formula, space group, system, theory, result, lab value
CsCl-type TiRu, -, at a pressure of 3 GPa, DFT-PBEsol, lattice parameter along the a axis 3.032 Å; ρ_calc 8.874 g/cm^3; mean nearest-neighbour distance 2.626 Å; shortest Ru–neighbor distance in the first coordination shell 2.626 Å; longest Ru–neighbour distance in the first coordination sphere 2.626 Å; volume strain εV -1.248 %, TiRu (Pm-3m) at ambient pressure: a = 3.06 Å
Co3PtPd8Ni4, R3m, at 16 GPa, DFT-PBE, computed band gap 0.00 eV, -
HfSiO4, F-43m, -, DFT-PBE, computed minimum direct band gap 4.784 eV, -
GaAl2PAs2, P3m1, at 2 GPa, GW (G₀W₀@PBE), computed band gap 1.70 eV, -